Computed values

formula	symmetry	experiment	theory	remark	result
MgZnS2	I-42d, No. 122	-	r²SCAN	-	maximum phonon wavenumber 408 1/cm; highest longitudinal-optic mode frequency at the Brillouin zone centre 408 1/cm; first moment of the normalized phonon density of states 231 1/cm; Debye temperature θ_D from the average phonon frequency 443 K; largest phonon DOS gap 12 1/cm; ZPE 42.9 meV atom⁻¹
NaCaAlF6·H2O	P21/c, No. 14	-	r²SCAN	-	maximum phonon wavenumber 3674 1/cm; highest longitudinal-optic mode frequency at the Brillouin zone centre 3674 1/cm; first moment of the normalized phonon density of states 546 1/cm; Debye temperature θ_D from the average phonon frequency 1047 K; largest phonon DOS gap 1843 1/cm; ZPE 101.5 meV atom⁻¹
RaAl2Br8	P2/c, No. 13	-	r²SCAN+rVV10	-	maximum phonon wavenumber 433 1/cm; highest longitudinal-optic mode frequency at the Brillouin zone centre 433 1/cm
Fe(C3H6O)2(SCN)2	P-1, No. 2	-	r²SCAN+rVV10	-	maximum phonon wavenumber 3174 1/cm; first moment of the normalized phonon density of states 1042 1/cm; Debye temperature θ_D from the average phonon frequency 1999 K; largest phonon DOS gap 854 1/cm; ZPE 193.8 meV atom⁻¹; specific isochoric heat capacity c_v at T = 298 K 1.09 J g⁻¹ K⁻¹
InCrTeO6	P-31c	-	r²SCAN+U	-	maximum phonon wavenumber 742 1/cm; first moment of the normalized phonon density of states 407 1/cm; Debye temperature θ_D from the average phonon frequency 780 K; largest phonon DOS gap 79 1/cm; ZPE 75.6 meV atom⁻¹; specific isochoric heat capacity c_v at T = 298 K 0.412 J g⁻¹ K⁻¹
BPSe4	P222, No. 16	-	r²SCAN+rVV10	-	maximum phonon wavenumber 668 1/cm; highest longitudinal-optic mode frequency at the Brillouin zone centre 668 1/cm
Pb3Zn3WO6(PO4)2	P321	-	r²SCAN	-	maximum phonon wavenumber 1114 1/cm; highest longitudinal-optic mode frequency at the Brillouin zone centre 1105 1/cm; first moment of the normalized phonon density of states 374 1/cm; Debye temperature θ_D from the average phonon frequency 717 K; largest phonon DOS gap 132 1/cm; ZPE 69.5 meV atom⁻¹
Cu4SnP10	R3m, No. 160	-	r²SCAN	-	maximum phonon wavenumber 504 1/cm; first moment of the normalized phonon density of states 267 1/cm; Debye temperature θ_D from the average phonon frequency 513 K; largest phonon DOS gap 31 1/cm; ZPE 49.7 meV atom⁻¹; specific isochoric heat capacity c_v at T = 298 K 0.465 J g⁻¹ K⁻¹
In4SbAs3	P-43m, No. 215	-	r²SCAN+rVV10	may be too low, without LO-TO splitting	maximum phonon wavenumber 219 1/cm
CaZnO2	Pnma, No. 62	-	r²SCAN	-	maximum phonon wavenumber 632 1/cm; highest longitudinal-optic mode frequency at the Brillouin zone centre 632 1/cm; first moment of the normalized phonon density of states 293 1/cm; Debye temperature θ_D from the average phonon frequency 563 K; largest phonon DOS gap 0 1/cm; ZPE 54.6 meV atom⁻¹
LaAu3(CN)6·3H2O	P63/mcm, No. 193	-	r²SCAN+rVV10	-	maximum phonon wavenumber 3660 1/cm; first moment of the normalized phonon density of states 747 1/cm; Debye temperature θ_D from the average phonon frequency 1434 K; largest phonon DOS gap 1347 1/cm; ZPE 139.0 meV atom⁻¹; specific isochoric heat capacity c_v at T = 298 K 0.445 J g⁻¹ K⁻¹
AlAsO3	R-3	-	r²SCAN+rVV10	-	maximum phonon wavenumber 854 1/cm; highest longitudinal-optic mode frequency at the Brillouin zone centre 854 1/cm; first moment of the normalized phonon density of states 438 1/cm; Debye temperature θ_D from the average phonon frequency 840 K; largest phonon DOS gap 17 1/cm; ZPE 81.5 meV atom⁻¹
YRhGa	Pnma, No. 62	-	r²SCAN	-	maximum phonon wavenumber 208 1/cm; first moment of the normalized phonon density of states 134 1/cm; Debye temperature θ_D from the average phonon frequency 257 K; largest phonon DOS gap 0 1/cm; ZPE 25.0 meV atom⁻¹; specific isochoric heat capacity c_v at T = 298 K 0.275 J g⁻¹ K⁻¹
gadolinium sesquichloride	C2/m, No. 12	-	r²SCAN+rVV10	may be too low, without LO-TO splitting	maximum phonon wavenumber 252 1/cm
Rb2MnS2	Ibam, No. 72	-	r²SCAN+rVV10	-	maximum phonon wavenumber 318 1/cm; highest longitudinal-optic mode frequency at the Brillouin zone centre 318 1/cm; first moment of the normalized phonon density of states 144 1/cm; Debye temperature θ_D from the average phonon frequency 277 K; largest phonon DOS gap 73 1/cm; ZPE 26.9 meV atom⁻¹
ZnFeAlO4	Imma, No. 74	-	r²SCAN+U	-	maximum phonon wavenumber 725 1/cm; first moment of the normalized phonon density of states 399 1/cm; Debye temperature θ_D from the average phonon frequency 766 K; largest phonon DOS gap 0 1/cm; ZPE 74.3 meV atom⁻¹; specific isochoric heat capacity c_v at T = 298 K 0.598 J g⁻¹ K⁻¹
potassium fluorozirconate	C2/c, No. 15	-	r²SCAN	-	maximum phonon wavenumber 563 1/cm; highest longitudinal-optic mode frequency at the Brillouin zone centre 562 1/cm; first moment of the normalized phonon density of states 250 1/cm; Debye temperature θ_D from the average phonon frequency 479 K; largest phonon DOS gap 0 1/cm; ZPE 46.5 meV atom⁻¹
iron disilicide	Cmce, No. 64	Debye temperature 640 K (β)	r²SCAN	-	maximum phonon wavenumber 526 1/cm; first moment of the normalized phonon density of states 338 1/cm; Debye temperature θ_D from the average phonon frequency 649 K; largest phonon DOS gap 0 1/cm; ZPE 62.9 meV atom⁻¹; specific isochoric heat capacity c_v at T = 298 K 0.533 J g⁻¹ K⁻¹
Ca2La3Sb3O14	R-3m, No. 166	-	r²SCAN	-	maximum phonon wavenumber 754 1/cm; first moment of the normalized phonon density of states 338 1/cm; Debye temperature θ_D from the average phonon frequency 649 K; largest phonon DOS gap 27 1/cm; ZPE 62.9 meV atom⁻¹; specific isochoric heat capacity c_v at T = 298 K 0.396 J g⁻¹ K⁻¹
NiPtO4	Cmmm	-	r²SCAN+U	may be too low, without LO-TO splitting	maximum phonon wavenumber 739 1/cm
Ba2BeP2	Ibam, No. 72	-	r²SCAN+rVV10	-	maximum phonon wavenumber 455 1/cm; highest longitudinal-optic mode frequency at the Brillouin zone centre 454 1/cm; first moment of the normalized phonon density of states 199 1/cm; Debye temperature θ_D from the average phonon frequency 382 K; largest phonon DOS gap 89 1/cm; ZPE 37.1 meV atom⁻¹
CuP4Se4I	Cmce, No. 64	-	r²SCAN+rVV10	-	maximum phonon wavenumber 447 1/cm; first moment of the normalized phonon density of states 201 1/cm; Debye temperature θ_D from the average phonon frequency 387 K; largest phonon DOS gap 57 1/cm; ZPE 37.5 meV atom⁻¹; specific isochoric heat capacity c_v at T = 298 K 0.356 J g⁻¹ K⁻¹
cadmium telluride	-	zone-centre LO phonon 21.3 meV, Debye temperature 161 K (calorimetric, low-temperature heat capacity)	r²SCAN+rVV10	-	maximum phonon wavenumber 166 1/cm; highest longitudinal-optic mode frequency at the Brillouin zone centre 166 1/cm; first moment of the normalized phonon density of states 101 1/cm; Debye temperature θ_D from the average phonon frequency 194 K; largest phonon DOS gap 0 1/cm; ZPE 18.8 meV atom⁻¹
NaCrSe2	R-3m	-	r²SCAN	-	maximum phonon wavenumber 283 1/cm; highest longitudinal-optic mode frequency at the Brillouin zone centre 280 1/cm; first moment of the normalized phonon density of states 166 1/cm; Debye temperature θ_D from the average phonon frequency 318 K; largest phonon DOS gap 0 1/cm; ZPE 30.9 meV atom⁻¹
Sr3MgGe2	Ibam	-	r²SCAN	-	maximum phonon wavenumber 237 1/cm; highest longitudinal-optic mode frequency at the Brillouin zone centre 236 1/cm; first moment of the normalized phonon density of states 123 1/cm; Debye temperature θ_D from the average phonon frequency 236 K; largest phonon DOS gap 0 1/cm; ZPE 22.9 meV atom⁻¹
Ba2HgS3	Pnma	-	r²SCAN+rVV10	-	maximum phonon wavenumber 291 1/cm; highest longitudinal-optic mode frequency at the Brillouin zone centre 291 1/cm; first moment of the normalized phonon density of states 139 1/cm; Debye temperature θ_D from the average phonon frequency 266 K; largest phonon DOS gap 0 1/cm; ZPE 25.8 meV atom⁻¹
CaCuTeF	P4/nmm, No. 129	-	r²SCAN	-	maximum phonon wavenumber 398 1/cm; highest longitudinal-optic mode frequency at the Brillouin zone centre 398 1/cm; first moment of the normalized phonon density of states 155 1/cm; Debye temperature θ_D from the average phonon frequency 297 K; largest phonon DOS gap 0 1/cm; ZPE 28.7 meV atom⁻¹
germanium antimonide	C2/m, No. 12	-	r²SCAN+rVV10	-	maximum phonon wavenumber 278 1/cm; first moment of the normalized phonon density of states 145 1/cm; Debye temperature θ_D from the average phonon frequency 278 K; largest phonon DOS gap 23 1/cm; ZPE 27.0 meV atom⁻¹; specific isochoric heat capacity c_v at T = 298 K 0.244 J g⁻¹ K⁻¹
BiCrNbO6	Cmm2, No. 35	-	r²SCAN+U	may be too low, without LO-TO splitting	maximum phonon wavenumber 807 1/cm
Ca3Mg2Cu2As4	P-3m1, No. 164	-	r²SCAN	-	maximum phonon wavenumber 340 1/cm; first moment of the normalized phonon density of states 171 1/cm; Debye temperature θ_D from the average phonon frequency 327 K; largest phonon DOS gap 0 1/cm; ZPE 31.7 meV atom⁻¹; specific isochoric heat capacity c_v at T = 298 K 0.432 J g⁻¹ K⁻¹
BaAl4S7	Pmn21	-	r²SCAN	-	maximum phonon wavenumber 555 1/cm; highest longitudinal-optic mode frequency at the Brillouin zone centre 555 1/cm; first moment of the normalized phonon density of states 261 1/cm; Debye temperature θ_D from the average phonon frequency 501 K; largest phonon DOS gap 25 1/cm; ZPE 48.6 meV atom⁻¹
Sr2Mg2Sb3	C2/m	-	r²SCAN+rVV10	-	maximum phonon wavenumber 280 1/cm; first moment of the normalized phonon density of states 134 1/cm; Debye temperature θ_D from the average phonon frequency 258 K; largest phonon DOS gap 26 1/cm; ZPE 25.0 meV atom⁻¹; specific isochoric heat capacity c_v at T = 298 K 0.284 J g⁻¹ K⁻¹